DFT results

CdPb4Te5 in No. 12 (P = 1.5 GPa) was studied in HSE06, where its theoretical minimum direct band gap equals 1.351 eV.

Within rev-vdW-DF2, HgBr in No. 139 is found to have a theoretical minimum direct band gap of 2.404 eV.

PtHf2Se6 in No. 148 was studied in GW (G0W0@HSE06), where its theoretical minimum direct band gap equals 2.090 eV.

Within HSE06, ordered InP0.5As0.5 in No. 166 is found to have a theoretical minimum direct band gap of 0.898 eV.

C2N2O6S2 in No. 15 (P = 6 GPa) was studied in HSE06+D3(BJ), where its theoretical minimum direct band gap equals 5.287 eV.

A sheet of Ge2SeTe (+1.5% biaxial strain in its plane) was studied in HSE06, where its theoretical minimum direct band gap equals 1.451 eV, its strain-induced change in total energy equals 2.610 meV per atom and its mean in-plane stress (σ_xx + σ_yy)/2 (negative in compression) equals 0.674 N/m.

Within HLE17, Ruddlesden–Popper Ta2SrK2O7 is found to have a theoretical minimum direct band gap of 2.747 eV.

Within vdW-DF2, C22H18B2 in No. 14 (P = 2 GPa) is found to have a theoretical minimum direct band gap of 2.149 eV.

Si6H14O5 in C2 (at 3 GPa) was studied in HSE06+D3, where its theoretical minimum direct band gap equals 4.713 eV.

Within evGW@r²SCAN, Sn3Sr2O8 in No. 12 is found to have a theoretical minimum direct band gap of 5.456 eV.

Within r2SCAN, SnMg2O4 in No. 12 is found to have a theoretical minimum direct band gap of 3.548 eV.

Within LDA, Ta2HgO6 in No. 136 (ε_biax = +3% in the (001) plane) is found to have a theoretical minimum direct band gap of 2.103 eV.

BiAgRb2Br6 in No. 225 (uniaxial strain ε = -1% along [111]) was studied in PBEsol, where its theoretical minimum direct band gap equals 2.185 eV.

Within PBEsol, SnGe3Se3Te in No. 38 (ε_biax = +1% in the (100) plane) (remark: doubtful: the gap is so narrow that the bands may be crossed or inverted) is found to have a theoretical minimum direct band gap of 0.248 eV.

Within GW (G0W0@HSE06), Au3La3Sb4 in No. 220 is found to have a theoretical minimum direct band gap of 1.177 eV. In experiments on it, the smallest direct gap is 0.7 eV (polycrystal, optical reflectivity).

Within GLLB-SC, TaAg2LiSe4 in No. 82 (uniaxial strain ε = -4.5% along [100]) is found to have a theoretical minimum direct band gap of 2.358 eV.